MnPS$_{3}$ (manganese phosphorus trisulfide) (C2/m) was studied in rev-vdW-DF2, where its lattice constant a equals 6.009 Å, its lattice constant b equals 10.420 Å, its lattice constant c equals 6.723 Å and its cell angle β equals 107.15 degrees. Experimentally, it has a = 6.077, b = 10.55, c = 6.805 Å (monoclinic layered, powder XRD, on the paper's own axes). rock salt tin telluride was studied in vdW-DF-cx, where its TO phonon at Γ equals 31.9 cm⁻¹. Experimentally, it has a zone-centre TO phonon of 3.2 meV, or 25.8 cm⁻¹ (rock salt, 4 K). Na2In2GeS6 (Cc) was studied in rev-vdW-DF2, where its volume equals 25.4 Å³ per atom. Measurements on it find a volume of 25.07 Å³/atom (293 K, diffraction). ZrW$_{2}$O$_{8}$ (zirconium tungstate) (P2$_{1}$3) was studied in r²SCANh, where its elastic constant C33 equals 159 GPa, its elastic constant C44 equals 28.4 GPa and its elastic constant C66 equals 28.4 GPa. As measured, it has a C44 of 27.4 GPa (alpha, cubic, 300 K, resonant ultrasound). Within rev-vdW-DF2, orthorhombic yttrium orthoferrite is found to have a spin moment of Fe of 3.49 μB. V$_{2}$CAs MAX phase was studied in LDA, where its energy of formation equals -0.65 eV per atom. Within HISS, Tb$_{2}$Ba$_{3}$P$_{4}$S$_{16}$ (Pbcn) (r²SCAN-relaxed geometry) (remark: 4f levels left out) is found to have a calculated band gap of 3.84 eV. Within LAK, full-Heusler VRu$_{2}$Si (remark: in its own antiferromagnetic order) is found to have a net moment of 0.00 μB per atom. corundum-type Ti2O3 (R-3c) was studied in vdW-DF3-opt2, where its isotropic shear modulus equals 88.9 GPa, its isotropic Young's modulus equals 236 GPa, its isotropic Poisson's ratio equals 0.326, its elastic constant C11 equals 347 GPa, its elastic constant C12 equals 172 GPa and its elastic constant C13 equals 171 GPa. In experiments on it, the shear modulus is 94.5 GPa and the Poisson's ratio is 0.303 (α-Al2O3 type, 300 K, Hill average of single-crystal constants, ultrasonic pulse). monoclinic copper(II) fluoride was studied in optB88-vdW, where its spin moment of Cu equals 0.62 μB. In the lab, it shows an ordered moment of 0.75 μB (for Cu, at 1.9 K, by neutron diffraction, on a powder). Os$_{2}$Si$_{3}$ (osmium sesquisilicide) (Pbcn) was studied in r²SCAN, where its energy of formation equals -0.45 eV per atom. In experiments on it, the formation enthalpy is -49.5 kcal/mol (298 K). antifluorite Rb2S (Fm-3m) was studied in PBE0, where its volume equals 39.2 Å³ per atom. When it is measured, the volume is 37.31 Å³/atom (diffraction).